When pyrochlore LHO is calculated with revPBE+D3, the E$_{form}$ is -3.51 eV atom⁻¹. We ran LAK on cubic Co$_{3}$Al$_{2}$Si$_{3}$O$_{12}$ (No. 230) and found that its E$_{form}$ is -2.56 eV atom⁻¹. We ran optB88-vdW on Re2Al (I4/mmm) and found that its E$_{form}$ is -0.25 eV atom⁻¹. When Nb3Au (Pm-3n) is calculated with r²SCAN, the E$_{form}$ is -0.12 eV atom⁻¹. As measured, Sc5Ga3 (P63/mcm) has a formation enthalpy of -475 kJ/mol (give or take 0.021, by high-temperature direct synthesis calorimetry). We ran r²SCAN0 on hexagonal Sc$_{5}$Ga$_{3}$ (No. 193) and found that its E$_{form}$ is -0.61 eV atom⁻¹. In the lab, Sm2O3 (C2/m) shows a formation enthalpy of -1823 kJ/mol (powder, 298.15 K, assessed combustion and solution calorimetry). We ran MACE-MPA-0 (a learned potential that was trained on PBE), at its own relaxed structure and not DFT's on monoclinic samarium(III) oxide (No. 12) and found that its E$_{form}$ is -3.36 eV atom⁻¹. When L12 NbRh$_{3}$ is calculated with PET-OMat (a learned potential that was trained on PBE), at its own relaxed structure and not DFT's, the E$_{form}$ is -0.51 eV atom⁻¹. We ran r²SCAN+rVV10, corrected for spin-orbit coupling on orthorhombic yttrium tritelluride (No. 63) and found that its E$_{form}$ is -1.07 eV atom⁻¹. When monoclinic hexaindium heptasulfide (No. 11) is calculated with r²SCAN+rVV10, the E$_{form}$ is -0.72 eV atom⁻¹. When orthorhombic CsCdAuS$_{2}$ (No. 67) is calculated with r²SCANh, the E$_{form}$ is -0.91 eV atom⁻¹. We ran PBE0 on GdFeO3-type YTiO$_{3}$ and found that its E$_{form}$ is -3.45 eV atom⁻¹. When TiNi3 (P63/mmc) is measured, the formation enthalpy is -0.36317 eV/atom (298 K). We ran rVV10 on D024 TiNi$_{3}$ and found that its E$_{form}$ is -0.49 eV atom⁻¹. When orthorhombic Ba$_{2}$SmInTe$_{5}$ (No. 36) is calculated with RPBE, the E$_{form}$ is -1.32 eV atom⁻¹. Experimentally, MnB (Pnma) has a formation enthalpy of -0.39 eV/atom (298 K). When FeB-type MnB (Pnma) is calculated with SCAN, the E$_{form}$ is -0.43 eV atom⁻¹. When mullite-type Bi$_{2}$Fe$_{4}$O$_{9}$ is calculated with vdW-DF-cx, the E$_{form}$ is -1.31 eV atom⁻¹. In experiments on SrCl2 (Fm-3m), the formation enthalpy is -828.4 kJ/mol (298 K). We ran r²SCANh on fluorite-type strontium dichloride and found that its E$_{form}$ is -2.87 eV atom⁻¹. When RbBr (Fm-3m) is measured, the formation enthalpy is -395 kJ/mol (298 K). When rock-salt RbBr (Fm-3m) (on the r2SCAN+rVV10 structure) is calculated with RPA, the E$_{form}$ is -2.03 eV atom⁻¹. We ran r²SCAN+D3 on BaSrTi2O6 (Fm-3m) and found that its E$_{form}$ is -3.47 eV atom⁻¹. Experiment gives ScRh3 (Pm-3m) a formation enthalpy of -207 kJ/mol (give or take 0.015, by direct synthesis calorimetry). We ran BLYP on cubic ScRh$_{3}$ (No. 221) and found that its E$_{form}$ is -0.68 eV atom⁻¹. In experiments on CsPbI3 (Pnma), the formation enthalpy is -538.9 kJ/mol, or -1.117 eV/atom (solution calorimetry in DMSO). When black orthorhombic caesium lead iodide is calculated with rVV10 (remark: it relaxed far from the starting structure), the E$_{form}$ is -1.03 eV atom⁻¹. In the lab, Nb5Si3 (I4/mcm) shows a formation enthalpy of -108 kcal/mol (298 K). We ran vdW-DF2 on Nb5Si3 (I4/mcm) and found that its E$_{form}$ is -0.43 eV atom⁻¹. Experimentally, Rh2O3 (phase not stated) has a formation enthalpy of -382.39 kJ/mol (298 K). We ran PBEsol on rhombohedral dirhodium trioxide (No. 167) and found that its E$_{form}$ is -0.74 eV atom⁻¹. In the lab, Ni3B (Pnma) shows a formation enthalpy of -88.9 kJ/mol (orthorhombic, 298 K). When Ni3B (Pnma) is calculated with BLYP, the E$_{form}$ is -0.19 eV atom⁻¹. We ran PBEsol on orthorhombic Cd$_{4}$P$_{2}$I$_{3}$ (No. 61) and found that its E$_{form}$ is -0.33 eV atom⁻¹.